Calculated properties

TaFeBa₂O₆ [P4/mmm], sheared by +1.5% between the [001] and [110] axes by DFT (PBE) → density of states within about 0.2 eV of the Fermi level 0.243 states/eV per atom, spin polarisation near the Fermi level -43.81 %, largest spin moment on one atom 3.898 μB
ZnHgSe2 [P-4m2] by PET-OMAD-S (machine-learned potential) → volume 25.4 Å³/atom
VWO5 [Amm2] by DFT (PBEsol) → volume 12.4 Å³/atom
TaSi₅C₃Ge₃ [Cm] by GFN1-xTB (tight binding) → volume 15.9 Å³/atom
fluorite-type CuAl₂ [Fm-3m] by DFT (PBEsol) → elastic constant C44 65.20 GPa, Poisson's ratio (Hill average) 0.262, longitudinal speed of sound in a polycrystal 6.630 km/s, transverse speed of sound in a polycrystal 3.768 km/s, elastic Debye temperature 497.6 K; vs measured: CuAl2 (I4/mcm): Poisson's ratio 0.34, Debye temperature 402 K (single crystal, from elastic constants, pulse-echo-overlap elastic constants at 4.2 K)
corundum (Al₂O₃), at a pressure of 5 GPa by PET-MAD-S 1.6 (machine-learned potential) (remark: without LO-TO splitting) → top optical phonon 765 cm-1; vs measured: Al2O3 (corundum, R-3c) at ambient pressure: highest zone-centre phonon 751 cm⁻¹ (ceramic, Raman backscattering)
Ti₃CaSr₂O₉ [P4/mmm] by DFT (PBEsol) → mean electron mass 0.53 m_e
Al₉Ru₂ [P2₁/c] by DFT (r2SCAN) → density of states within about 0.4 eV of the Fermi level 0.355 states/eV per atom
CdI2-type FeI₂, under biaxial strain of -4.5% in the (0001) plane by rev-vdW-DF2 → volume 28.1 Å³/atom
ordered Si₁.₅Ge₀.₅C [Imm2] by revPBE → density of states within about 0.2 eV of the Fermi level 0.129 states/eV per atom
FePtAuNi [Pmmm], at 4 GPa by PET-OMat-S (machine-learned potential) → volume 13.9 Å³/atom
chalcopyrite ZnSiP₂ by MACE-MPA-0 (machine-learned potential) → volume 19.6 Å³/atom
AgCuBr2 [P3m1] by optB88-vdW → mean electron mass 0.18 m_e
CaSO₄ [F-43m], uniaxial strain ∥ [111]: -1% by DFT (r2SCAN) → volume 25.4 Å³/atom; vs measured: unstrained CaSO4 (Cmcm): volume 12.72 Å³/atom (diffraction)
Co₂Hf [Fd-3m], under biaxial strain of -1.5% in the (001) plane by DFT (PBEsol) → volume 12.8 Å³/atom; vs measured: unstrained Co2Hf (Fd-3m): volume 13.68 Å³/atom (diffraction)
4H-SiC [P6₃mc], uniaxial strain ∥ [0001]: +0.5% by DFT (PBEsol) → lattice constant a 3.076 Å, lattice constant c 10.12 Å, density 3.210 g/cm³, mean distance to the nearest neighbour 1.885 Å, shortest distance from Si to its first shell of neighbours 1.884 Å, longest distance from Si to its first shell of neighbours 1.901 Å; vs measured: unstrained SiC (4H, P63mc): a = 3.08 Å (may contain about 1 at% Al, X-ray diffraction), density 3.22 g/cm³ (298 K, from lattice parameters)
Cd3Hg3SeTe5 [Cm] by Stillinger-Weber (force field) → bulk modulus 44 GPa
SnInSc₆C₂ [Fm-3m], uniaxial strain ∥ [110]: -1% by DFT (PBE) → volume 18.5 Å³/atom
Sn₂CdMgO₆ [R3], under biaxial strain of -2% in the (0001) plane by SevenNet-l3i5 (machine-learned potential) → volume 12.3 Å³/atom
Ti₂SrBaO₆ [P4/mmm], uniaxial strain ∥ [001]: +0.75% by rigid-ion Morse (force field) → lowest optical phonon at the zone centre (negative if imaginary) 117.0 cm⁻¹
Al₂CaSrO₆ [P4/mmm], at a pressure of 3 GPa by DFT (PBE) → change in volume -1.852 %
EuPbTi2O6 [I-42m] by DFT-LDA → largest spin moment on one atom 6.451 μB
FeLi₂O₃ [C2/m] by PBE+U → net moment 0.67 μB/atom
NbLaBa₂O₆ [C2/m] by DFT (PBEsol) → lowest optical phonon at the zone centre (negative if imaginary) 64.91 cm⁻¹, mean electronic relative permittivity 4.930, long-wavelength refractive index (mean over directions) 2.220